Calculated properties

crystal; space group; case; theory; remark; result; experimental value
Co5Fe3; #25; -; GGA-PBEsol; doubtful; cell volume per atom 10.1 Å3/atom; -
zinc-blende zirconium carbide; -; -; GGA-PBEsol; -; "theoretical density 5.337 g/cc; average distance from each atom to its closest neighbor 2.185 Å; cell parameter a 5.046 Å; ⟨d⟩ from the Zr site to its 4 NNs 2.185 Å"; ZrC (Fm-3m): density = 6.7 g/cm³ (ceramic, bulk density)
ordered RuGe0.5Si0.5; #4; +1.5% uniaxial strain along [100]; HSEsol; doubtful: the step to a band edge, which was taken from another method's bands, may not hold here; computed Eg (direct) 0.622 eV; unstrained RuGe0.5Si0.5 (alloy, P213): band gap = 0.2 eV (electrical transport)
W3Mo5; P2/m; -; EAM (force field); -; minimum optical phonon frequency ω_min at the Γ point (imaginary modes negative) 137.3 1/cm; -
zinc-blende BP; F-43m; -; rSCAN; -; computed Eg (direct) 3.586 eV; BP (F-43m): smallest direct gap = 4.25 eV (film, photo- and electroreflectance)
Ru2LaLiO6; #123; -; GGA-PBEsol; -; E_f -1.75 eV per atom; -
La2Sr3K2O7; #71; +1.2% uniaxial strain along [100]; optB88-vdW; -; cell volume per atom 18.7 Å3/atom; -
Sn4S2SeTe; #47; on the lattice of Cd4S2SeTe; GGA-PBEsol; -; "average distance from each atom to its closest neighbor 2.778 Å; ⟨d⟩ from the Sn site to its 6 NNs 2.809 Å"; -
Sn3GeSi2N8; #6; +1.2% biaxial strain in the (001) plane; GGA-PBEsol; -; electron band mass 0.23 m_0; -
SnK2GeCl6; #6; -0.75% biaxial strain in the (100) plane; r²SCAN; doubtful; directional harmonic mean hole mass ⟨1/mh*⟩⁻¹ 1.097 m_0; -
lanthanum chromite; #62; on the lattice of YCrO3; AM05; -; largest single-site spin moment (m_max) 2.555 μB; unstrained LaCrO3 (orthorhombic perovskite, Pnma): ordered moment = 2.5 μB (for Cr, neutron diffraction)
FePdNi2; R3m; -; EAM (force field); -; "c44 46.61 GPa; Poisson's ratio (Hill) 0.341; vL (polycrystal) 4.776 km/s; transverse wave speed cT in a polycrystalline solid 2.344 km/s; θD from the mean sound velocity 340.0 K"; -
Pt3FeCo4; #139; +2% biaxial strain in the (001) plane; GGA-PBEsol; -; magnetization M 1.37 μ_B/atom; -
BiVSe4; P-6m2; +1% biaxial strain in the (0001) plane; PBE+D3(BJ); -; "DOS within ~0.2 eV of EF 0.543 states/eV per atom; spin polarization near the Fermi level 0.42 %; largest single-site spin moment (m_max) 1.002 μB; energy difference ΔE with respect to the unstrained lattice 1.247 meV atom⁻¹; average in-plane stress (σxx + σyy)/2 (tensile > 0) 0.810 GPa"; -
SnSi5; #156; -; PET-OMAD-S (machine-learned potential); without LO-TO splitting; ω_max(Γ) 474 1/cm; -
α-molybdenum ditelluride; -; +2.4% uniaxial strain along [1-100]; r²SCAN+rVV10; doubtful; electron band mass 0.55 m_0; -
CoY2BaO5; #71; -; GGA-PBEsol; -; cell volume per atom 13.3 Å3/atom; CoY2BaO5 (Pnma): volume = 13.78 Å³/atom (diffraction)
ReMoS4; -; nanosheet; GGA-PBEsol; doubtful: it includes the strain energy of another functional's geometry; E_f -0.65 eV per atom; -
Hf2N2Se; #164; -; r²SCAN; -; cell volume per atom 14.9 Å3/atom; -
V3SeI7; #186; at 2 GPa; PBE+D3(BJ); -; cell volume per atom 26.2 Å3/atom; -
Al2InN3; #156; on the lattice of GaAl2N3; GGA-PBE; -; "minimum optical phonon frequency ω_min at the Γ point (imaginary modes negative) 90.99 1/cm; one-third of the trace of the high-frequency dielectric tensor 5.361"; -
FePtGe2; P21; +1.2% biaxial strain in the (001) plane; WC; -; computed energy gap 0.00 eV; -
fergusonite yttrium niobate; #15; -; vdW-DF; doubtful; directional harmonic mean hole mass ⟨1/mh*⟩⁻¹ 2.012 m_0; -
ilmenite sodium niobate; -; -; GGA-PBEsol; doubtful; electron band mass 2.14 m_0; -